| Crystal | Space group | System | Theory | Remark | Result | observed |
|---|---|---|---|---|---|---|
| Au₄Pd₂Sr | I4/mmm, no. 139 | - | HSE12 | - | calculated band-gap energy 0.00 eV | - |
| MnPd | P4/mmm | - | OFR2 | - | DOS within ~0.4 eV of EF 0.418 states/eV per atom; largest atomic spin magnetic moment 3.863 Bohr magnetons | MnPd (CuAuI type, P4/mmm): ordered moment = 4.4 μB (for Mn, 298 K, neutron diffraction) |
| Bi₂Sr₃O₈ | R-3m, no. 166 | - | DFT (r2SCAN) | - | effective mass of electrons 0.33 m_0 | - |
| Ti4NbVSi4 | P4/m | - | hybrid DFT (HSE06) | - | V/N 14.7 Å^3/atom | - |
| AlGa₄P₂As₃ | R3m, no. 160 | -1.5% isotropic strain within the (0001) plane | SevenNet-l3i5 (machine-learned potential) | - | lowest optical phonon frequency at Γ (imaginary shown as negative) 42.62 cm^-1 | - |
| Rh3Zn | P63/mmc | - | DFT (PBEsol) | - | DOS within ~0.2 eV of EF 1.334 states/eV per atom | - |
| VTe2 | P-6m2 | -1% biaxial strain in the (0001) plane | rVV10 | - | V/N 27.1 Å^3/atom | unstrained VTe2 (C2/m): volume = 24.47 Å³/atom (diffraction) |
| AlIrCoTi | Pmmm, no. 47 | - | DFT (r2SCAN) | - | E_form -0.80 eV per atom | - |
| AgYSSe | Cmm2, no. 35 | under uniaxial strain of +0.75% in the [010] direction | r2SCANh | - | calculated direct band gap 1.897 eV | - |
| Zn3Al | C2/m | +2% biaxial strain in the (010) plane | r2SCAN+D4 | doubtful: the k-mesh, or the interpolation on it, may be too coarse | elastic strain energy 4.608 meV/atom; mean biaxial stress (tension positive) 1.932 GPa | - |
| TiW3 | P4/mmm | - | DFT (r2SCAN) | - | V/N 15.8 Å^3/atom | - |
| GaNbO₄ (gallium niobate) | I-4, no. 82 | - | DFT (PBEsol) | - | compression modulus 53 GPa | - |
| Rh₂Mn₂YLaP₄ | C222, no. 21 | - | DFT (r2SCAN) | without LO-TO splitting | maximum zone-center phonon frequency (no LO-TO splitting) 432 cm^-1 | - |
| AlGa₃NAs₃ | Pm, no. 6 | -0.5% isotropic strain within the (001) plane | GFN1-xTB (tight binding) | - | V/N 20.2 Å^3/atom | - |
| AgPtMo₂ | Pmm2, no. 25 | - | HSE12s | - | calculated band-gap energy 0.00 eV | - |
| ZnRbP | P6₃/mmc, no. 194 | - | DFT (LDA) | doubtful: it includes the strain energy of another functional's geometry | E_form -0.44 eV per atom | - |
| CaMg5P4 | P-3m1 | - | PBEsol+D3 | - | calculated direct band gap 2.030 eV | - |
| SnSi₅C₆ | Pmm2, no. 25 | - | EV93 | - | effective mass of electrons 0.29 m_0 | - |
| Ag2CdSiS3Se | Cm | - | DFT (LDA) | - | effective mass of electrons 0.14 m_0 | - |
| SnSi₅ | I-4m2, no. 119 | +3% [001] uniaxial strain, lateral dimensions fixed | evGW@r2SCAN | - | calculated direct band gap 1.085 eV | - |
| SnPtYLi | F-43m, no. 216 | - | hybrid DFT (HSE06) | - | calculated band-gap energy 0.98 eV | - |
| AuNi | P4/nmm, no. 129 | - | PBEsol+SOC | - | net magnetic moment μ 0.24 μB/atom | - |
| CdAl2S4 | R-3m | on the lattice of MgAl2S4 | rVV10 | - | lowest optical phonon frequency at Γ (imaginary shown as negative) 49.95 cm^-1 | - |
| AlCoIrZr | F-43m, no. 216 | - | BEEF-vdW | - | DOS within ~0.2 eV of EF 0.316 states/eV per atom; average band velocity magnitude at EF 4.116 10⁵ m/s; spin polarization near EF 95.76 %; largest atomic spin magnetic moment 1.038 Bohr magnetons | - |
| In₄NP₂As | Pm, no. 6 | - | DFT (r2SCAN) | - | E_form -0.20 eV per atom | - |
| Hf₂GeN₄ | P-3m1, no. 164 | - | DFT (PBEsol) | - | V/N 13.5 Å^3/atom | - |
| Bi₂CaAg₄ | R-3m, no. 166 | - | PET-OMat-S (machine-learned potential) | - | lowest optical phonon frequency at Γ (imaginary shown as negative) 40.70 cm^-1 | - |
| Cu₂Si | Fm-3m, no. 225 | - | DFT (LDA) | - | DOS within ~0.2 eV of EF 0.355 states/eV per atom; average band velocity magnitude at EF 10.88 10⁵ m/s | - |
| Co₂CaP₂ | I4/mmm, no. 139 | - | hybrid DFT (HSE06) | without LO-TO splitting | maximum zone-center phonon frequency (no LO-TO splitting) 366 cm^-1 | - |
| chalcopyrite zinc germanium phosphide | I-42d, no. 122 | -1.5% isotropic strain within the (001) plane | DFT (r2SCAN) | without LO-TO splitting | maximum zone-center phonon frequency (no LO-TO splitting) 401 cm^-1 | unstrained ZnGeP2 (I-42d): highest zone-centre phonon = 399 cm⁻¹ (optical phonon spectroscopy) |
| Pd3InCu2 | P-3m1 | - | MACE-MPA-0 (machine-learned potential) | - | elastic constant C44 55.16 GPa; isotropic Poisson ratio (VRH) 0.358; polycrystalline longitudinal sound velocity 4.151 km/s; transverse acoustic velocity vT in polycrystalline form 1.951 km/s; Debye temperature from elastic constants 261.5 K | - |
| BiSbSe₂Te | P2₁/m, no. 11 | under 3 GPa pressure | r2SCAN+D3(BJ) | without LO-TO splitting | maximum zone-center phonon frequency (no LO-TO splitting) 194 cm^-1 | BiSbSe2Te (alloy, R-3m) at ambient pressure: highest zone-centre phonon = 186.6 cm⁻¹ (5 K, Raman) |